Calculated properties

tetragonal CaLa3Zn4 in P4/mmm by r2SCAN => Curie Weiss temperature 32 K
monoclinic SrLaVO4 in Cc by r2SCAN => Curie Weiss temperature 33 K
orthorhombic Sc6Fe2Co in Immm by r2SCAN => Curie Weiss temperature 739 K
tetragonal YFe2Ga2B in P4/mmm by r2SCAN (remark: With all its spins parallel, the crystal lies 59 meV per spin above this order in r2SCAN, which is far more than in the model. So its spins don't follow the model, and none of these values can be relied on) => Curie Weiss temperature 67 K
orthorhombic ScCoZn2 in Cmcm by r2SCAN (remark: With all its spins parallel, the crystal lies 8.8 meV per spin above this order in r2SCAN, which is far more than in the model. So its spins don't follow the model, and none of these values can be relied on) => Curie Weiss temperature 397 K
hexagonal NbCrGe in P-62m by r2SCAN => Curie Weiss temperature 436 K
Y4Al2S in C2/m by r2SCAN => Curie Weiss temperature 59 K
tetragonal HfNbMn2 in P4/mmm by r2SCAN => Curie Weiss temperature 87 K
PbFCl-type EuBrF in P4/nmm by r2SCAN+U => Curie Weiss temperature 0.55 K
cubic TaVMn4 in F-43m by r2SCAN => Curie Weiss temperature -1950 K
cubic TaFeRhZn in F-43m by r2SCAN (remark: The state that began with all its spins parallel has moments of quite other sizes, and lies 9.1 meV per spin above this order in r2SCAN, which is far less than in the model. So its spins don't follow the model, and none of these values can be relied on) => Curie Weiss temperature -996 K
cubic Fe2Al3Si in Fd-3m by r2SCAN (remark: The state that began with all its spins parallel has lost its moments, and lies 39 meV per spin above this order in r2SCAN, which is far less than parallel spins do in the model. So its spins don't follow the model, and none of these values can be relied on) => Curie Weiss temperature -783 K
FeB2 in P63/mmc by r2SCAN (remark: With all its spins parallel, the crystal lies 24 meV per spin above this order in r2SCAN, which is far more than in the model. So its spins don't follow the model, and none of these values can be relied on) => Curie Weiss temperature 194 K
Ti2VNiIr2Al2 in P-4m2 by r2SCAN => Curie Weiss temperature -246 K
monoclinic RbMn(CN)3 in P2_1/c by r2SCAN => Curie Weiss temperature -26 K
monoclinic Eu2Os3B5 in C2 by r2SCAN+U => Curie Weiss temperature 43 K
orthorhombic ScFe2C2 in Fddd by r2SCAN => Curie Weiss temperature 19 K
tetragonal Zr4MnNi in I422 by r2SCAN => Curie Weiss temperature 40 K
tetragonal CoMn3N4 in I-42m by r2SCAN => Curie Weiss temperature -984 K
tetragonal Cr2N in I4_1/amd by r2SCAN => Curie Weiss temperature -1190 K
monoclinic EuSnI4 in P2/m by r2SCAN+U => Curie Weiss temperature 2.2 K
orthorhombic SrZnMnSe3 in Cmcm by r2SCAN => Curie Weiss temperature -66 K
VNiGe in P63/mmc by r2SCAN => Curie Weiss temperature -453 K
Y3Sc2Ge3 in P63/mcm by r2SCAN => Curie Weiss temperature 59 K
hexagonal TiFeP in P-62m by r2SCAN => Curie Weiss temperature 83 K
rhombohedral Rb2Os3TaO12 in R-3m by r2SCAN (remark: With all its spins parallel, the crystal lies 36 meV per spin above this order in r2SCAN, which is far more than in the model. So its spins don't follow the model, and none of these values can be relied on) => Curie Weiss temperature -44 K
MnRu2 in Cmcm by r2SCAN => Curie Weiss temperature -236 K
hexagonal Sc2Mn3Si in P6_3/mmc by r2SCAN => Curie Weiss temperature -1040 K
tetragonal EuRhAl4Si2 in P4/mmm by r2SCAN+U => Curie Weiss temperature -5.5 K; vs experiment: Curie-Weiss temperature 6.9 K (in the basal plane, from the magnetic susceptibility, on a single crystal)
monoclinic MnTiVSe2S2 in Cm by r2SCAN => Curie Weiss temperature -254 K
orthorhombic ScVCo in Imma by r2SCAN => Curie Weiss temperature -103 K